First-principles data

MgSrSi (Pnma), -1% uniaxial strain along [100] | HSE06 hybrid DFT | theoretical smallest direct gap: 0.357 eV | energy relative to the unstrained cell: 0.823 meV/atom | uniaxial stress, positive in tension: -1.011 GPa
InCdRbI4Br2 (C2), +1.5% biaxial strain in the (001) plane | DD-RSH-CAM | theoretical smallest direct gap: 4.104 eV
ordered Mg0.2Zn0.8S0.6Se0.4 (I-4m2) | DD-r2SCANH | theoretical smallest direct gap: 3.663 eV
KInS2 (Pna21) | DFT-LDA | theoretical smallest direct gap: 1.871 eV
N-diniobium pentoxide (C2/m) | HSE06 hybrid DFT | theoretical smallest direct gap: 3.612 eV; vs experiment: Nb2O5 (orthorhombic, Pbam): band gap 3.5 eV
C10H15N3S8 (P1) | DD-RSH-CAM | theoretical smallest direct gap: 4.043 eV
ordered In0.125Ga0.375Al0.5N (P3m1), +2.25% uniaxial strain along [0001] | DD-RSH-CAM | theoretical smallest direct gap: 2.801 eV
ordered Sn0.5Si0.5N (Ima2) | GW (G0W0 from r2SCAN) | theoretical smallest direct gap: 2.407 eV
CsRbK2Sr4Bi4 (I4mm), +1.6% biaxial strain in the (001) plane | HSE06 hybrid DFT | theoretical smallest direct gap: 1.268 eV | hole mass (harmonic mean over directions): 0.792 m_e | median energy of the optical transitions: 3.401 eV
Zn7BaO8 (P3m1) | HSE06 hybrid DFT | theoretical smallest direct gap: 2.591 eV
Ag3K3SbAs (R3m), at 1.5 GPa | HSE06 hybrid DFT | theoretical smallest direct gap: 1.779 eV | median energy of the optical transitions: 3.688 eV
SnPb2S3 (Pmmn) | r2SCAN meta-GGA | theoretical smallest direct gap: 0.883 eV
cubic tricopper nitride, +5.4% shear strain between [001] and [110] | HSE06 hybrid DFT | theoretical smallest direct gap: 1.398 eV | energy relative to the unstrained cell: 2.876 meV/atom | shear stress: 1.232 GPa; vs experiment: Cu3N (Pm-3m): smallest direct gap 1.77 eV (direct Tauc gap, N-rich film sputtered in N2+Ar at 3.5 Pa, surface oxidised, transmission)
MgCdHg2Se4 (I-42m) | DFT (PBEsol) | theoretical smallest direct gap: 0.181 eV
C2H2N2O (Pnma), at 4 GPa | HSE06+D3 | theoretical smallest direct gap: 5.229 eV
ordered Cd0.5Mg0.5Se (Pmmn), on the lattice of PbMgSe2 | rev-vdW-DF2 (remark: doubtful: the gap is so narrow that the bands may be crossed or inverted) | theoretical smallest direct gap: 0.309 eV
Ca2AgCuS2F2 (P-4m2) | GW (G0W0 from PBE) | theoretical smallest direct gap: 2.179 eV | median energy of the optical transitions: 6.840 eV
SbN9 (R-3), at 1 GPa | GW (G0W0 from HSE06) | theoretical smallest direct gap: 5.070 eV | median energy of the optical transitions: 8.168 eV
dimagnesium tricarbide (C2/m) | HSE06 hybrid DFT | theoretical smallest direct gap: 3.132 eV
ordered CsRbAuP0.5As0.5 (Pm) | HSE06 hybrid DFT | theoretical smallest direct gap: 1.519 eV
ordered CaHf0.5Ti0.5O3 (I4/m), at 3 GPa | GW (G0W0 from r2SCAN) | theoretical smallest direct gap: 4.958 eV
C12H14N4O2 (P21/c), at 1.5 GPa | rVV10 | theoretical smallest direct gap: 2.995 eV
MoF6 (Im-3m), at 6 GPa | DFT-LDA | theoretical smallest direct gap: 4.388 eV
AlY3La4O12 (P-1), +2.4% biaxial strain in the (100) plane | HSE06 hybrid DFT | theoretical smallest direct gap: 5.884 eV
GeFBr (P21/m), on the lattice of SnFBr | rVV10 | theoretical smallest direct gap: 2.969 eV
Sn2Ba7Li2P12O40 (P-1) | RS-DDH | theoretical smallest direct gap: 6.788 eV
Zn4SbP3Br4 (Cm), on the lattice of Zn4SbP3I4 | PBEsol0 | theoretical smallest direct gap: 1.300 eV
vacancy-ordered double perovskite Rb2TeCl6 (Fm-3m) | r2SCAN meta-GGA | theoretical smallest direct gap: 3.001 eV
molybdenum(IV) telluride (P-6m2) | HSE06 hybrid DFT | theoretical smallest direct gap: 1.455 eV; vs experiment: MoTe2 (P63/mmc): smallest direct gap 1.06 eV (spectroscopic ellipsometry)
ZnWO4 (I41/a) | HSE06 hybrid DFT | theoretical smallest direct gap: 3.578 eV
ZrAlAgTe4 (I-4) | HSE06 hybrid DFT | theoretical smallest direct gap: 1.949 eV
In4Ga3AlAs8 (P-4m2), +3% uniaxial strain along [110], other dimensions held | r2SCAN meta-GGA | theoretical smallest direct gap: 0.252 eV